When K2NiF4-type Ca2SiO4 [I4/mmm] (+2.4% uniaxial strain along [110], other dimensions held) is calculated with r2SCAN+D4, the calculated Eg^dir is 5.670 eV. When Cu3GaS4 [#121] is calculated with r2SCAN, the mean atomic volume is 17.9 Å3/atom. When HfPdIn2 [#123] is calculated with rev-vdW-DF2, the density of states within about 0.2 eV of the Fermi energy is 0.376 states/eV per atom, the Fermi velocity averaged over the Fermi surface is 6.232 10⁵ m/s, the Hill shear modulus is 42.96 GPa, the VRH-averaged elastic modulus E is 114.1 GPa, the stiffness matrix element C11 is 156.1 GPa and the stiffness matrix element C12 is 78.73 GPa. We ran PBEsol on ScAg2Si2 [#139] and found that its E_form is -0.32 eV per atom. When Sr2AsBr [#166] ((0001) in-plane biaxial strain of +1.2%) is calculated with PBEsol, the minimum optical phonon frequency ω_min at the Γ point (imaginary modes negative) is 64.83 cm^-1, the average high-frequency dielectric constant is 6.024 and the direction-averaged n(0) is 2.454. We ran PET-MAD-S 1.6 (machine-learned potential) on HfRhPdAg [#47] and found that its minimum optical phonon frequency ω_min at the Γ point (imaginary modes negative) is 95.93 cm^-1. When BaMgAl3 [#119] (same cell size and shape as BaMgGa3) is calculated with WC, the density of states within about 0.2 eV of the Fermi energy is 0.366 states/eV per atom. When GePbSi2C3Sn [#8] is calculated with PBEsol, the E_form is 0.62 eV per atom. When TiTaWAl [#216] is calculated with PBEsol (remark: without LO-TO splitting), the highest optical phonon frequency at Γ is 324 cm^-1. Experiment gives Bi2Te2S (R-3m) a volume of 32.29 Å³/atom (diffraction). We ran rVV10 on Bi2Te2S [#12] and found that its mean atomic volume is 32.8 Å3/atom. When MgZn2O3 (alloy, P63mc) is measured, the band gap is 3.99 eV (film, optical transmission). When MgZn2O3 [#139] (+2.25% (001) biaxial strain, out-of-plane dimension fixed) is calculated with LAK, the calculated band gap Eg is 2.16 eV. We ran HSE06 on Al4GeHfO10 [Amm2] and found that its longest Al bond length in the first coordination shell is 2.197 Å. We ran MS2 on NiAl5 [C2/m] and found that its calculated band gap Eg is 0.00 eV. When MnRuRhGe [#216] is calculated with HSE12, the mean atomic volume is 13.6 Å3/atom. When Nb5Pd [#65] ((010) in-plane biaxial strain of -1%) is calculated with PBEsol, the mean atomic volume is 16.8 Å3/atom. When Co2PdPt5 [I4/mmm] (+2.4% uniaxial strain along [001], other dimensions held) is calculated with MS0, the density of states within about 0.2 eV of the Fermi energy is 1.494 states/eV per atom, the spin polarization P close to the Fermi level is -55.74 % and the maximum site-projected spin moment is 2.291 Bohr magnetons.